Calculated properties

- ZrPbO4 (space group Cmmm): PBEsol formation enthalpy -2.18 eV per atom
- VWSi2C4 (space group P3m1): SCAN (remark: doubtful: it includes the strain energy of another functional's geometry) formation enthalpy 0.05 eV per atom
- orthorhombic TaTiCN (space group Pmm2, orthorhombic): r2SCAN resistivity ρ at 300 K 83.7 μΩ·cm
- BeSe (space group P-3m1): SevenNet-l3i5+D3(BJ) (machine-learned potential) (remark: without LO-TO splitting) highest optical phonon frequency at Γ 531 cm^-1 [experiment: BeSe (F-43m): highest zone-centre phonon 501 cm⁻¹ (film, Raman scattering)]